crystal	space group	functional	atomic volume [A^3/atom]	expt.
SrZnSb2	P4/nmm	r2SCAN+rVV10	27.4	SrZnSb2 (Pnma): volume 28.08 Å³/atom (diffraction)
Fe3CrO6	Cm	r2SCAN+U	11.0	-